Ba3In2O5Se (P4/mmm) was studied in r2SCAN meta-GGA, where its elastic constant C13 equals 47.16 GPa, its elastic constant C33 equals 93.27 GPa, its elastic constant C44 equals 31.36 GPa, its Poisson's ratio (Hill average) equals 0.297, its longitudinal speed of sound in a polycrystal equals 4.554 km/s and its transverse speed of sound in a polycrystal equals 2.445 km/s.

Mo3Ru2 (R-3m) was studied in RPA@r2SCAN, where its formation energy equals 0.25 eV per atom.

Cl (Cmce) was studied in HSE06+D3, where its density equals 1.867 g/cm³, its mean distance to the nearest neighbour equals 1.971 Å, its lattice constant b equals 4.471 Å, its lattice constant c equals 8.386 Å and its shortest distance from Cl to another atom equals 1.971 Å. Measurements on Cl (Cmce) find a density of 2.03 g/cm³ (solid, solid state) and a = 6.223, b = 4.456, c = 8.178 Å (100 K, diffraction, on the paper's own axes).

Within PET-MAD-S 1.6 (machine-learned potential), ordered InP0.6Sb0.4 (#44) (+3% isotropic strain within the (001) plane) is found to have a volume of 29.7 Å³ per atom.